1. Ba2NiWO6 (space group Fm-3m): r2SCAN computed band-gap energy 3.05 eV; vs observed: band gap = 3.2 eV (powder, UV-visible diffuse reflectance)
2. CsYZnSe$_3$ (space group No. 63), structure from r2SCAN with the rVV10 vdW correction: DD-r²SCANH with spin-orbit coupling computed band-gap energy 3.62 eV; vs observed: band gap = 2.29 eV (orthorhombic, single crystal, (001) face)
3. Ba$_3$Er$_2$P$_4$S$_{16}$ (space group No. 60): HSE06 (remark: 4f levels left out) computed band-gap energy 3.47 eV
4. dolerophanite (copper oxysulfate): vdW-DF3-opt2 computed band-gap energy 0.19 eV